Calculated properties

Within PBE, tetragonal Ce3 Cu3 Sc2 Zr2 in P4/mmm, No. 123 is found to have a mean atomic volume of 20.7 A^3/atom.
NaSr2O in Cmme was studied in r²SCAN, where its mean atomic volume equals 38.1 A^3/atom.
hexagonal Be3 Fe2 Ni1 in P6₃/mmc, No. 194 was studied in PBE, where its mean atomic volume equals 9.2 A^3/atom.
Within r²SCAN, rhombohedral Ba3 Cl3 Eu1 O3 in R3, No. 146 is found to have a mean atomic volume of 25.7 A^3/atom.
Experimentally, Bi4 O12 Si3 (I-43d) has a volume of 14.32 Å³/atom (diffraction). cubic Bi4 O12 Si3 in I4̄3m, No. 217 (no spin) was studied in r²SCAN, where its mean atomic volume equals 13.3 A^3/atom.
When Br2 Na4 O1 (I4/mmm) is measured, the volume is 21.77 Å³/atom (diffraction). Within r²SCAN, tetragonal Br2 Na4 O1 in I4/mmm, No. 139 is found to have a mean atomic volume of 21.3 A^3/atom.
Within r²SCAN, orthorhombic B1 Gd2 Si2 in Cmcm, No. 63 is found to have a mean atomic volume of 21.2 A^3/atom.
rhombohedral Nb8 Sb1 in R3̄, No. 148 was studied in PBE, where its mean atomic volume equals 18.4 A^3/atom.
trigonal Cs1 S6 Ta2 Tl1 in P3m1, No. 156 was studied in r²SCAN, where its mean atomic volume equals 27.0 A^3/atom.
tetragonal Cl4 Cs1 Li2 Tl1 in P4/mcc, No. 124 was studied in r2SCAN+rVV10, where its mean atomic volume equals 25.5 A^3/atom.
Ba2ThO4 in Pbam was studied in r²SCAN, where its mean atomic volume equals 19.3 A^3/atom.
CsTaCl6 in R-3 was studied in PBE, where its mean atomic volume equals 33.9 A^3/atom.
Within PBE, orthorhombic Ba2 I5 Rb1 in Cmcm, No. 63 is found to have a mean atomic volume of 63.9 A^3/atom.
Experiment gives VTe (P63/mmc) a volume of 20.61 Å³/atom (diffraction). Within PBE, NiAs-type VTe is found to have a mean atomic volume of 21.8 A^3/atom.
monoclinic I3 Nb1 in C2/m, No. 12 was studied in r2SCAN+rVV10, where its mean atomic volume equals 36.7 A^3/atom.
triclinic Au1 Br1 I2 in P1̄, No. 2 was studied in r2SCAN+D4, where its mean atomic volume equals 35.6 A^3/atom.